With SOGGA, we obtain for a (110) slab of FeNi₅ (space group P4/mmm) (film 10.4 angstroms in thickness) an electronic DOS in a window of about ±0.2 eV centered on the Fermi energy of 1.312 states/eV per atom, a spin polarization P close to the Fermi level of -76.52 % and a maximum site-projected spin moment of 2.993 Bohr magnetons.
Calculations on Mn₄AlZn₃ (space group I4/mmm) with DFT (PBEsol) yield a net magnetic moment μ of 1.32 Bohr magnetons per atom.
With DFT (PBEsol), we obtain for MgAl₂SeS₃ (space group Cm) a V/N of 22.3 Å3/atom.
With r²SCAN+SOC, we obtain for the (10-11) surface of Mo2Al (space group P-3m1) (6.6 Å film) a work function Φ of 3.89 eV.
Calculations on a neutral Au vacancy (4-fold site) in SrAu2Ga2 (space group P4/nmm) (30-atom cell, from the pure elements) with BEEF-vdW (remark: doubtful: it includes the strain energy of another functional's geometry) yield an E_f of 0.81 eV.
Calculations on a (112̄0) slab of In₂Al₃P₅ (space group R3m) (film 8.0 angstroms in thickness) with DFT (PBEsol) yield a surface energy γ of 0.79 J/m2.
With DFT (PBEsol), we obtain for CuMnSnSe₄ (space group Imma) an electronic DOS in a window of about ±0.4 eV centered on the Fermi energy of 0.386 states/eV per atom, a spin polarization P close to the Fermi level of -4.26 % and a maximum site-projected spin moment of 3.068 Bohr magnetons.
Calculations on CdZnSe₂ (space group I4̄2d) with TM yield a computed maximum gap around the Fermi energy of 1.033 eV and a computed E_gap (HOMO-LUMO) of 1.033 eV. When CdZnSe2 (alloy, F-43m) is measured, the band gap is 2.1 eV (experimental value quoted from Adachi's 2009 compilation).
Calculations on a C substitutional on N (C_N) (site 2 of 3) in Nb₄VN₅ (space group P6̄m2) (substituted fraction x = 1/20) with r2SCAN meta-GGA yield an energy of substitution of 1.91 eV.
Calculations on NbTi2Te5Se (space group Cm) with HSE06 hybrid DFT yield a computed E_g of 0.00 eV.
Calculations on a Sn substitutional on Sb (Sn_Sb) (next to 1 Al, 2 Ga and 1 In) in InGa₄AlSb₆ (space group P2) (substituted fraction x = 1/24) with DFT (PBEsol) (remark: doubtful) yield an energy of substitution of 0.59 eV.
Calculations on the (100) surface of Zr2TaSi2 (space group P4/mbm) (10.2 Å film) with DFT (PBEsol) yield an electronic DOS in a window of about ±0.2 eV centered on the Fermi energy of 0.887 states/eV per atom.
With DFT (PBEsol), we obtain for a (112̄0) slab of KIrS₂ (space group R3m) (film 5.5 angstroms in thickness) a surface energy γ of 0.95 J/m2.
With SevenNet-l3i5 (machine-learned potential), we obtain for a neutral Sn self-interstitial (Snᵢ) in SrMnSn (space group P4/nmm) (24-atom supercell, elemental reference states) an E_f of 0.92 eV.
With optB88-vdW, we obtain for a (100) slab of CaPdCd (space group Pnma) (film 10.8 angstroms in thickness) an electronic DOS in a window of about ±0.2 eV centered on the Fermi energy of 0.476 states/eV per atom.
Calculations on neutral Ar at an interstitial site (Arᵢ) in Nb₄AlGeC₂ (space group P6̄m2) (32-atom supercell, elemental reference states) with rev-vdW-DF2 (remark: doubtful: it includes the strain energy of another functional's geometry) yield an E_f of 7.31 eV.
Calculations on Pt₂S₂SeTe (space group Cm) with rVV10 (remark: doubtful: the average over energy may be far from the value at the Fermi level itself, and can even change the other way) yield an electronic DOS in a window of about ±0.4 eV centered on the Fermi energy of 0.271 states/eV per atom.
Calculations on the (001) surface of K2CdGeSe4 (space group I-42m) (16.9 Å film) with r²SCAN+D3(BJ)-ATM yield an electron affinity of 5.41 eV.
Calculations on a (112̄0) slab of U₂PN₂ (space group P3̄m1) (film 3.7 angstroms in thickness) with PET-OMat-S (machine-learned potential) yield a surface energy γ of 1.42 J/m2.
With WC, we obtain for Ru₂CoNiAl₄ (space group P4/mmm) an electronic DOS in a window of about ±0.4 eV centered on the Fermi energy of 0.311 states/eV per atom.
Calculations on a sheet of FeNb2S6 (space group C2/m) (2 layers) with PBEsol+DMFT yield a largest paramagnetic-state d-shell local moment at long times of 2.135 Bohr magnetons and a max. instantaneous d moment of 2.424 Bohr magnetons.
Calculations on Ni₂ZnAl₂ (space group P3̄m1) with PET-OMat-S (machine-learned potential) yield a VRH shear modulus G of 59.16 GPa, a Young's modulus (Voigt–Reuss–Hill average) of 153.4 GPa, an elastic tensor component C11 of 193.7 GPa, an elastic tensor component C12 of 99.46 GPa, an elastic tensor component C13 of 72.25 GPa and an elastic tensor component C33 of 257.6 GPa.
Calculations on LaY₃Sc₄O₁₂ (space group Pm) with r2SCAN meta-GGA yield a lattice constant a of 5.485 Å, a lattice constant b of 7.959 Å and a cell length c of 5.741 Å.
Calculations on the (110) surface of CrB-type HfAl (space group Cmcm) (9.3 Å film) with DFT (PBEsol) yield an electronic DOS in a window of about ±0.2 eV centered on the Fermi energy of 0.950 states/eV per atom.